Simulation summary

At the GGA-PBE level, AlMg₆B₃S₁₂ (Pm) shows an average volume per atom of 19.2 Å³ per atom.
At the GGA-PBE level, β-titanium(III) chloride (P6₃/mcm) (remark: doubtful: the k-mesh, or the interpolation on it, may be too coarse) shows a DOS spin polarization near EF of 35.26 % and a maximum site-projected spin moment of 0.115 μ_B.
At the PBE+D3 level, In substituting for Ge in Ge3Si3N8 (R3) (1 in 6) (remark: doubtful) shows a M_tot per cell of 0.033 μ_B and a maximum site-projected spin moment of 0.020 μ_B.
At the GGA-PBE level, Cl-site Te (TeCl) (7-fold site) in LiCs₂Cl₃ (P2₁/m) (1 in 12) shows a lattice constant a of 4.269 Å, a lattice parameter b of 8.173 Å, a cell parameter along the c axis of 12.04 Å, an average nearest-neighbor distance at the doped site of 2.738 Å and a volumetric strain based on volume per atom of 4.534 %.
At the PBE+D3(BJ) level, a neutral missing Mo atom (VMo) in MoWSe₃Te (Imm2) (24-atom cell, from the pure elements) shows a formation energy of 4.94 eV.
According to r²SCAN+SOC, a (001)-oriented niobium metal surface (11.4 Å film) has a work function Φ of 3.48 eV. As measured, the (001) surface of Nb (Im-3m) has a work function of 4.02 eV (bcc, single crystal, (001) face).
According to GGA-PBEsol, the (10-10) surface of hcp Tc (P63/mmc) (7.1 Å film) has a surface energy γ of 2.94 J/m².
According to GGA-PBE, VTaO₅ (P2/m) has an average volume per atom of 16.2 Å³ per atom. Measurements on VTaO5 (Pnma) find a volume of 16.19 Å³/atom (diffraction).
According to GGA-PBEsol, a (110)-oriented TiHfSi₂ surface (Pmc2₁) (9.0 Å film) has a mean NN distance of 2.487 Å, a height difference between the highest and lowest nuclei in the film of 7.727 Å and a shortest nearest-neighbor distance of 2.350 Å.
At the GGA-PBEsol level, a (100)-oriented Cu₂LaSi₂ surface (I4/mmm) (8.2 Å film) shows a work function Φ of 3.93 eV.
According to SevenNet-l3i5 (machine-learned potential), a (112̄0)-oriented Ni₂CoSi₆ surface (P3̄m1) (5.7 Å film) has a surface energy γ of 1.37 J/m².
At the PET-OMAD-S (machine-learned potential) level, NaK₃H₄ (Pm3̄m) shows a Hill shear modulus of 11.72 GPa, an E_Hill of 27.55 GPa, a ν_VRH of 0.175, a longitudinal sound speed in the polycrystalline material of 4.480 km s⁻¹, a speed of sound (shear waves, polycrystal) of 2.811 km s⁻¹ and a Debye temperature from elastic constants of 338.4 K.
According to PET-OMAD-S (machine-learned potential), a neutral Li interstitial defect (Liᵢ) in rock-salt yttrium antimonide (Fm3̄m) (32-atom cell, Y-rich) has a formation energy of 0.04 eV.
According to HSE, Cu substituting for Zn in Mg3Zn2CdO6 (P31m) (1 in 6) (remark: doubtful) has a calculated widest band gap in the vicinity of the Fermi level of 2.698 eV.
At the r²SCAN level, cesium scandium molybdate (P3̄m1) shows a ΔEf of -2.60 eV per atom.
According to GGA-PBE, a (112̄0)-oriented ZrHfN₂ surface (P6̄m2) (9.4 Å film) (remark: doubtful: it includes the strain energy of another functional's geometry) has a surface energy γ of 2.52 J/m².